| Compound | Symmetry | Case | Theory | Remark | Result | measured |
|---|---|---|---|---|---|---|
| Be$_{4}$HgSSe$_{4}$ | No. 44 | - | PET-MAD-S 1.6 (machine-learned potential) | - | bulk modulus 73 GPa | - |
| NiAs-type baria | No. 194 | -2.4% uniaxial strain parallel to [1$\bar{1}$00] | rigid-ion Morse (force field) | - | total energy per atom referenced to zero strain 1.794 meV atom⁻¹; uniaxial normal stress (compression negative) -1.088 GPa | - |
| ordered Ge$_{0.25}$Si$_{0.75}$ | No. 10 | -1% uniaxial strain parallel to [100] | PET-OMAD-S (machine-learned potential) | without LO-TO splitting | ω$_{max}$(Γ) 490 cm⁻¹ | Ge0.25Si0.75 (diamond-type random alloy, Fd-3m): highest zone-centre phonon 502 cm⁻¹ (film, 300 K, Raman scattering) |
| ordered Ta$_{0.25}$Nb$_{0.75}$C | No. 12 | at p = 3 GPa | PW91 | - | DOS near E$_{F}$ (about ±0.2 eV) 0.362 states/eV per atom | - |
| ordered Ge$_{0.75}$Si$_{0.25}$ | No. 115 | applied [100]–[001] shear of +1.5% | TPSS | - | total energy per atom referenced to zero strain 0.997 meV atom⁻¹; τ 0.940 GPa | - |
| titanium tantalum carbide (TiTaC$_{2}$) | No. 166 | - | PBEsol | - | crystallographic density D$_{x}$ 10.02 g/cm³; avg. NN distance r$_{NN}$ 2.181 Å; unit-cell edge length a 3.099 Å; c-axis lattice parameter 30.22 Å; mean distance between the titanium site and the 6 closest atoms 2.173 Å | - |
| PdNi$_{2}$ intermetallic | No. 71 | - | MACE-MPA-0 (machine-learned potential) | - | lowest optical-branch frequency at the BZ center (negative for an imaginary mode) 139.3 cm⁻¹ | - |
| GeSb$_{2}$Se$_{2}$Te$_{2}$ | No. 160 | - | rVV10 | without LO-TO splitting | ω$_{max}$(Γ) 185 cm⁻¹ | - |
| PbSi$_{4}$C$_{5}$ | No. 160 | - | PBE | - | harmonic mean of the directional hole effective masses 0.610 m_0 | - |
| CrAl5 | P6322 | +0.75% biaxial strain in the (0001) plane | MACE-MPA-0 (machine-learned potential) | - | average volume per atom 14.8 Å3/atom | - |
| magnesium germanium nitride | No. 156 | - | PBEsol | doubtful: the gap is so narrow that the bands may be inverted | harmonic mean of the directional hole effective masses 0.329 m_0 | - |
| YCdInO4 | R3m | - | SevenNet-0 (machine-learned potential) | - | average volume per atom 15.6 Å3/atom | - |
| ordered PtGe$_{0.125}$Si$_{0.875}$ | No. 6 | in the Ni$_{8}$GeSi$_{7}$ lattice | r²SCAN | - | avg. NN distance r$_{NN}$ 2.314 Å; mean distance between the platinum site and the 10 closest atoms 2.487 Å | - |
| NbSeTe | No. 187 | - | PBE+D3(BJ) | - | lowest optical-branch frequency at the BZ center (negative for an imaginary mode) 21.71 cm⁻¹ | - |
| cesium platinum cobalt fluoride (CsPtCoF$_{6}$) | No. 74 | - | PBE+U | - | largest on-site spin moment 2.790 μ_B | - |
| TaPtTe4 | P2/m | - | r²SCAN | - | DOS near E$_{F}$ (about ±0.2 eV) 0.565 states/eV per atom | - |
| RuFeAl$_{2}$ intermetallic | No. 123 | at p = 4 GPa | r²SCAN | doubtful | magnetic moment per atom 0.46 μ_B/atom | - |
| indium gallium nitride (InGa$_{2}$N$_{3}$) | No. 119 | ε$_{biax}$ = +1% in the (001) plane | HSE06@PBE | - | calculated bandgap 1.77 eV | - |
| LaSi$_{2}$TaO$_{8}$ | No. 119 | - | SevenNet-0 (machine-learned potential) | - | single-crystal elastic constant C44 43.85 GPa; Poisson's ratio from the Hill-averaged bulk and shear moduli 0.351; polycrystalline longitudinal sound velocity 6.738 km/s; isotropic aggregate V$_{S}$ 3.230 km/s; Debye characteristic temperature from elastic data 471.7 K | - |
| TlI-type silver monochloride | - | - | r²SCAN | - | E$_{f}$ -0.61 eV/atom | AgCl (Fm-3m): formation enthalpy -30.36 kcal/mol (298.15 K) |
| hafnium zirconium niobium nitride (Hf$_{2}$ZrNbN$_{4}$) | No. 65 | - | PET-OMat-S (machine-learned potential) | - | E$_{f}$ -1.61 eV/atom | - |
| Sn$_{4}$Si$_{4}$Te$_{9}$S$_{3}$ | No. 1 | - | LAK | - | harmonic mean of the directional hole effective masses 0.731 m_0 | - |
| CdAg6Cl8 | Fm-3m | - | PET-OMat-S (machine-learned potential) | - | average volume per atom 23.5 Å3/atom | - |
| cesium copper fluoride (CsCuF$_{2}$) | No. 166 | - | SevenNet-0 (machine-learned potential) | - | average volume per atom 17.8 Å3/atom | - |